MACE-MPA-0 (machine-learned potential) run on rock-salt ZrN in Fm-3m finished: cell volume per atom = 12.2 Å3/atom [expt.: volume = 11.99 Å³/atom (diffraction)]
SevenNet-0 (machine-learned potential) run on SnGeSi₂O₈ in Pm, No. 6, (010) in-plane biaxial strain of +1% finished: E_strained − E_unstrained = 2.268 meV per atom, average in-plane stress (tensile positive) = 3.742 GPa
PET-OMAD-S (machine-learned potential) run on Ag2YPS4 in C2/m finished: cell volume per atom = 18.5 Å3/atom
PBE run on Hf₃Al₃C₅ in P6₃/mmc, No. 194, (0001) in-plane biaxial strain of -0.5% finished: strain along the (0001) plane normal = 0.250 %
r²SCAN run on V6CoNi in Pm-3 finished: cell volume per atom = 12.4 Å3/atom
PBE run on YPb₂TaO₆ in Amm2, No. 38, +1.5% axial strain in the [010] direction finished: calculated bandgap = 2.84 eV
revPBE run on LaSb5O12 in R-3m, +2.4% biaxial strain in the (0001) plane, other dimensions held finished: E_strained − E_unstrained = 10.51 meV per atom, average in-plane stress (tensile positive) = 4.327 GPa
HSE06@PBE run on AlB4N3As2 in Cm finished: calculated bandgap = 1.22 eV
PBEsol run on β-Sn3N4 in P63/m finished: lowest optical phonon frequency at Γ (imaginary shown as negative) = 33.74 cm-1
r²SCAN run on ZrSi2O6 in C222, +3.6% biaxial strain in the (001) plane finished: longest Zr bond length in the first coordination shell = 1.963 angstrom, strain along the (001) plane normal = -4.851 %
LDA run on FeNbS4 in P2/m finished: total magnetic moment per atom = 0.14 μB per atom
PBEsol run on ordered Ga₀.₅Al₀.₅As in Cm, No. 8 finished: calculated bandgap = 0.93 eV
LDA run on antifluorite Na2Se in Fm-3m, +2% uniaxial strain along [001] finished: calculated bandgap = 2.07 eV
SevenNet-0+D3(BJ) (machine-learned potential) run on Sc₂Sb₂SeTe₅ in R3m, No. 160 finished: cell volume per atom = 29.0 Å3/atom
PW91 run on K2TaNbO6 in R3m (remark: doubtful) finished: directionally averaged hole effective mass (harmonic mean) = 1.645 m₀
r²SCAN run on Cr₃Re₇ in P3m1, No. 156 finished: cell volume per atom = 13.9 Å3/atom
LDA run on B2 VRu in Pm-3m finished: D(E) averaged from about 0.2 eV below to about 0.2 eV above EF = 1.503 states/eV per atom, Fermi-surface average of vF = 3.240 10⁵ m/s, isotropic shear modulus μ (Hill approximation) = 89.93 GPa, E_VRH = 244.7 GPa, C11 = 381.4 GPa, C12 = 248.2 GPa
PBE run on ordered W₀.₅Mo₀.₅O₃ in Fm3̄m, No. 225, (001) in-plane biaxial strain of +1.2% finished: E_strained − E_unstrained = 4.188 meV per atom, average in-plane stress (tensile positive) = 6.122 GPa
PET-MAD-S 1.6 (machine-learned potential) run on hexagonal close-packed Os (remark: without LO-TO splitting) finished: top zone-centre optical mode = 192 cm-1
r2SCAN+D4 run on AuBr in P4₂/ncm, No. 138, -4.5% axial strain in the [100] direction (remark: without LO-TO splitting) finished: top zone-centre optical mode = 242 cm-1
PBE run on Li2TaNbO6 in Pmm2 finished: mass per unit volume = 5.000 g/cm3, average nearest-neighbor distance = 1.939 angstrom, lattice parameter a = 3.941 angstrom, lattice parameter b = 7.883 angstrom, lattice constant c = 4.102 angstrom, average distance from the Li site to its 12 nearest neighbors = 2.708 angstrom
HSE06@PBE run on Cd2SSe in P3m1 finished: calculated smallest direct gap = 1.611 eV
LDA run on MnPtFe6 in P4/mmm (remark: doubtful: it includes the strain energy of another functional's geometry) finished: ΔEf = -0.01 eV/atom
PBEsol run on ordered Ge₀.₂₅Si₀.₇₅O₂ in C2, No. 5, 8 GPa (remark: without LO-TO splitting) finished: top zone-centre optical mode = 1108 cm-1
HSE06@PBE run on AlBP₂ in P3m1, No. 156, (0001) in-plane biaxial strain of -1% finished: calculated smallest direct gap = 1.860 eV
r²SCAN run on ThAl₂ in P6/mmm, No. 191, -1.2% axial strain in the [0001] direction (remark: without LO-TO splitting) finished: top zone-centre optical mode = 394 cm-1
r²SCAN run on HfSe2 in P21/c, -1% biaxial strain in the (100) plane finished: cell volume per atom = 23.0 Å3/atom
PBE run on ZrTiN in Pmn21 finished: D(E) averaged from about 0.2 eV below to about 0.2 eV above EF = 0.509 states/eV per atom
PBE run on In₂ScN₃ in Cmc2₁, No. 36 (remark: doubtful: it includes the strain energy of another functional's geometry) finished: ΔEf = -0.62 eV/atom
PET-OMat-S (machine-learned potential) run on Ta4CN in P31m finished: ΔEf = -0.78 eV/atom
PBEsol run on AlZn in P6̄m2, No. 187 finished: D(E) averaged from about 0.2 eV below to about 0.2 eV above EF = 0.352 states/eV per atom, Fermi-surface average of vF = 14.68 10⁵ m/s
LDA run on InB₂N₂Sb in P3m1, No. 156, 1.5 GPa finished: calculated bandgap = 0.00 eV